DFT results

We ran DFT (PBEsol) on Co (space group Fm-3m) and found that its density of states within about 0.4 eV of the Fermi energy is 1.136 states/eV per atom, its spin polarization near E_F is -61.25 %, its Hill-averaged shear modulus G_H is 111.5 GPa, its Young's modulus E in the Hill approximation is 289.1 GPa, its elastic constant C11 is 322.5 GPa and its elastic constant C12 is 192.7 GPa. Measurements on Co (Fm-3m) find a Young's modulus of 199.7 GPa (β (fcc), 298 K), a C11 of 225 GPa (298 K) and a C12 of 160 GPa (298 K). Measurements on Co (ε, hcp, P63/mmc) find a shear modulus of 77.3 GPa.
When Sb on the Sn site in SnSi3C2Ge2 (space group P3m1, no. 156) (1 in 4) is calculated with RPBE, the density of states within about 0.4 eV of the Fermi energy is 0.160 states/eV per atom.
We ran DFT (PBE) on neutral antisite Ti on the W sublattice in TiWCu (space group P3m1, no. 156) (27-atom cell) and found that its density of states within about 0.4 eV of the Fermi energy is 1.149 states/eV per atom.
When I on the Te site (site 2 of 3) in VMoSTe3 (space group P3m1, no. 156) (1 in 12) is calculated with DFT (r2SCAN), the density of states within about 0.4 eV of the Fermi energy is 0.273 states/eV per atom, the spin polarization near E_F is 34.02 %, the net magnetic moment of the simulation cell (spin only) is 4.844 Bohr magnetons and the largest atomic spin magnetic moment is 1.475 Bohr magnetons.
We ran DFT (PBE) on a neutral Pt vacancy (site 1 of 2) in LaYPt4Si4 (space group Cmmm) (30-atom cell) and found that its density of states within about 0.4 eV of the Fermi energy is 0.391 states/eV per atom.
When Ni8Ge5Si3 (space group Pm, no. 6) is calculated with DFT (r2SCAN), the density of states within about 0.4 eV of the Fermi energy is 0.281 states/eV per atom.
When ScVS2Se2 (space group P3m1, no. 156) is calculated with vdW-DF-C09, the density of states within about 0.4 eV of the Fermi energy is 0.516 states/eV per atom, the spin polarization near E_F is -7.26 % and the largest atomic spin magnetic moment is 0.748 Bohr magnetons.
When vanadium on the Hf site (site 4 of 5) in Hf5NbCN5 (space group P3m1, no. 156) (1 in 15) is calculated with r2SCAN+D3(BJ)-ATM, the density of states within about 0.4 eV of the Fermi energy is 0.300 states/eV per atom.
We ran SCAN on Ag on the Cu site in PtCuAl4 (space group P4/mmm, no. 123) (1 in 4) and found that its density of states within about 0.4 eV of the Fermi energy is 0.331 states/eV per atom.
When Ga on the Al site in In2AlP3 (space group P-3m1, no. 164) (1 in 4) is calculated with DFT (PBEsol), the density of states within about 0.4 eV of the Fermi energy is 0.416 states/eV per atom.
We ran PBEsol+SOC on I at a substitutional site in Se (space group Pbam, no. 55) (6.25% I) and found that its density of states within about 0.4 eV of the Fermi energy is 0.484 states/eV per atom.
When WTi2VO8 (space group Cmm2, no. 35) is calculated with DFT (LDA), the density of states within about 0.4 eV of the Fermi energy is 0.484 states/eV per atom, the spin polarization near E_F is 41.25 % and the largest atomic spin magnetic moment is 1.518 Bohr magnetons.
When a neutral Cr vacancy in CrB (space group Cmcm, no. 63) (24-atom cell) is calculated with DFT (LDA), the density of states within about 0.4 eV of the Fermi energy is 0.634 states/eV per atom.
When N on the C site (site 1 of 3) in HfTa4C5 (space group R-3m, no. 166) (20% N) is calculated with optB88-vdW, the density of states within about 0.4 eV of the Fermi energy is 0.282 states/eV per atom.
We ran DFT (PBE) on Ti2Mo2CN (space group I-4m2) and found that its density of states within about 0.4 eV of the Fermi energy is 0.697 states/eV per atom.
When L12-ordered Fe3Pt is calculated with DFT (PBEsol), the density of states within about 0.4 eV of the Fermi energy is 1.190 states/eV per atom, the spin polarization near E_F is -30.58 % and the largest atomic spin magnetic moment is 2.564 Bohr magnetons. When Fe3Pt (Pm-3m) is measured, the ordered moment is 2.7 μB (ordered fcc, for Fe).
When TaW2N3 (space group Amm2, no. 38) (under -1.5% of biaxial strain in the (100) plane ({0001} on the underlying hexagonal axes)) is calculated with TPSS, the density of states within about 0.4 eV of the Fermi energy is 0.421 states/eV per atom.
We ran DFT (PBEsol) on MnReSb8 (space group P1) and found that its density of states within about 0.4 eV of the Fermi energy is 0.506 states/eV per atom, its spin polarization near E_F is -11.86 % and its largest atomic spin magnetic moment is 1.797 Bohr magnetons.
We ran DFT (PBEsol) on Sr2TiNbO6 (space group Fm-3m, no. 225) and found that its density of states within about 0.4 eV of the Fermi energy is 0.199 states/eV per atom.
When TaWS3Te (space group P3m1, no. 156) is calculated with rev-vdW-DF2, the density of states within about 0.4 eV of the Fermi energy is 0.447 states/eV per atom.
We ran LAK on simple cubic Ge and found that its density of states within about 0.4 eV of the Fermi energy is 0.430 states/eV per atom.
When WMo3N4 (space group P-6m2, no. 187) is calculated with vdW-DF, the density of states within about 0.4 eV of the Fermi energy is 0.409 states/eV per atom.
When N on the O site (3-fold site) in monoclinic BaBiO3 (space group C2/m, no. 12) (16.7% N) is calculated with r2SCAN+D4, the density of states within about 0.4 eV of the Fermi energy is 0.122 states/eV per atom.
When Li on the Ag site (site 2 of 3) in AuAg5 (space group P-3m1, no. 164) (1 in 20) is calculated with DFT (PBEsol) (remark: doubtful), the density of states within about 0.4 eV of the Fermi energy is 0.256 states/eV per atom.